Simulation summary

According to PBE, Ti3SiO8 [C2/m, No. 12] (+1.6% biaxial strain in the (001) plane, other dimensions held) has a mh* (harmonic average over directions) of 2.315 mₑ and a mean in-plane normal stress in the tension-positive convention of 8.113 GPa.
At the MACE-MPA-0 (machine-learned potential) level, Ti4GaAl3 [Pmmm, No. 47] (remark: without LO-TO splitting) shows an ω_max(Γ) of 310 cm-1.
According to r²SCAN, Co2GaAl [P4/mmm, No. 123] (+1.6% biaxial strain in the (100) plane) has a DOS within ~0.2 eV of EF of 0.500 states/eV per atom and an average electron speed at the Fermi level of 2.473 10⁵ m/s.
According to vdW-DF-cx, Be3HgS2Te2 [R3m, No. 160] has an electron band mass of 0.21 mₑ.
According to PBE, FeAu2Ni [P4/mmm, No. 123] has a ΔEf of 0.10 eV per atom.
At the r²SCAN level, Y4MgZnS8 [F-43m, No. 216] (+1.5% uniaxial strain along [111]) shows a cell volume per atom of 24.3 A^3/atom.
According to r²SCAN, DyNbO4 [I41/amd] has a calculated Eg of 0.75 eV. Experimentally, DyNbO4 (monoclinic fergusonite, C2/c) has a band gap of 4.9 eV (powder, 300 K, diffuse reflectance).
At the PET-OMAD-S+D3(BJ) (machine-learned potential) level, WMoS2Se2 [Cm, No. 8] (+2.4% uniaxial strain along [001]) shows a cell volume per atom of 17.8 A^3/atom.
According to PW91, RuIrSi4 [R-3m, No. 166] (+1% biaxial strain in the (0001) plane, other dimensions held) has a DOS within ~0.2 eV of EF of 0.552 states/eV per atom.
At the PET-OMAD-S (machine-learned potential) level, Ga4NAs3 [Cmmm] (remark: doubtful: it relaxed to a cell whose proportions differ from the given one's by over 8%) shows a cell volume per atom of 16.4 A^3/atom.
At the PET-OMat-S (machine-learned potential) level, Ru2NiSi6 [I4/mmm, No. 139] shows a lowest zone-centre optic mode frequency (negative when imaginary) of 94.63 cm-1.
At the AM05 level, CuBiSe2 [R3m, No. 160] shows a DOS within ~0.2 eV of EF of 0.416 states/eV per atom and an average electron speed at the Fermi level of 4.204 10⁵ m/s.
According to PBE+D4, Al4Sb3Bi [P-4m2] (remark: doubtful) has an electron band mass of 0.14 mₑ.
At the r²SCAN level, SrCdVO4 [I4mm, No. 107] shows a magnetization M of 0.14 μB/atom.
At the PBEsol level, a 2D sheet of GeTe shows a lattice parameter a of 3.999 Å, a unit-cell edge length b of 10.20 Å, an average nearest-neighbor distance ⟨dNN⟩ of 2.750 Å and a thickness between the outermost atoms of 3.436 Å.
At the r²SCAN level, Ba2ZrTiO6 [P4/mmm, No. 123] shows a cell volume per atom of 13.9 A^3/atom.
At the PBE level, CaMnN2 [P63/mmc, No. 194] (no spin) (remark: doubtful) shows a total energy relative to the ferromagnetically initialized calculation of 813.2 meV per Mn atom.
According to PBE, La2YLuO6 [Pm] (remark: doubtful) has an electron band mass of 1.69 mₑ.
According to PBEsol, InGaPAs [R3m] has a lattice parameter a of 4.069 Å, a c-axis lattice parameter of 20.12 Å, a density of 5.013 g/cc, an average nearest-neighbor distance ⟨dNN⟩ of 2.469 Å, a shortest In nearest-neighbour distance of 2.543 Å and a maximum distance from In to its first-shell neighbors of 2.564 Å.
At the PBE level, Ta2Nb3N5 [R-3m, No. 166] shows a DOS within ~0.2 eV of EF of 0.462 states/eV per atom.
According to PBE, BaO [P4/nmm, No. 129] has an electron band mass of 0.76 mₑ. Experimentally, BaO (phase not stated) has an electron mass of 0.86 m_e (500 to 700 K, polaron, Hall mobility).
At the PBE level, Li2TaNbO6 [R3, No. 146] (-0.8% uniaxial strain along [0001]) shows an avg. transverse strain εT of 0.213 %.
At the PBEsol level, TaTi3Si4 [Pmmm] (-2% uniaxial strain along [001]) shows a calculated Eg of 0.00 eV.
At the PBE+U level, HoEuReB2 [Pnma] shows a lattice parameter a of 7.015 Å, a unit-cell edge length b of 5.329 Å and a c-axis lattice parameter of 10.42 Å.
According to optB88-vdW, LaB2 [P6/mmm, No. 191] (+3% biaxial strain in the (11-20) plane) (remark: without LO-TO splitting) has an ω_max(Γ) of 741 cm-1.
At the LAK level, FeVO4 [Cmmm, No. 65] shows a DOS within ~0.2 eV of EF of 0.360 states/eV per atom, an electron spin polarization in an energy window around EF of -21.27 % and a highest spin magnetic moment among all atomic sites of 1.571 Bohr magnetons. Experiment gives FeVO4 (P-1) an ordered moment of 4.51 μB (for Fe, the largest of three sites, along the ellipse's major axis, at 2 K, by neutron diffraction).
At the PBE level, Si2GeSn [P3m1] (+1.5% biaxial strain in the (0001) plane) shows a lattice parameter a of 4.175 Å, a c-axis lattice parameter of 6.767 Å, a density of 4.024 g/cc, an average nearest-neighbor distance ⟨dNN⟩ of 2.500 Å, a shortest Ge nearest-neighbour distance of 2.446 Å and a maximum distance from Ge to its first-shell neighbors of 2.524 Å.
At the SevenNet-l3i5 (machine-learned potential) level, NaLiMn2S4 [Pmm2, No. 25] (-0.5% biaxial strain in the (001) plane) (remark: not the ground state) shows a strain energy per atom of 0.252 meV atom⁻¹ and a mean in-plane normal stress in the tension-positive convention of -0.452 GPa.
At the r²SCAN level, a 2D sheet of In2TaNbP4Br4 (remark: doubtful) shows a CBM depth below vacuum of 5.51 eV.
According to MEAM (force field), MnNi4Co5 [P3m1, No. 156] (-1.5% uniaxial strain along [1-100]) has a strain energy per atom of 1.910 meV atom⁻¹ and a uniaxial stress (tension positive) of -3.689 GPa.
According to PBE, Mn [Fmmm] has a cell volume per atom of 11.2 A^3/atom. When Mn (I-43m) is measured, the volume is 12.21 Å³/atom (298 K, diffraction).
According to mBJ, Ca2Ta2O7 [Fd-3m, No. 227] has a calculated direct band gap of 3.147 eV.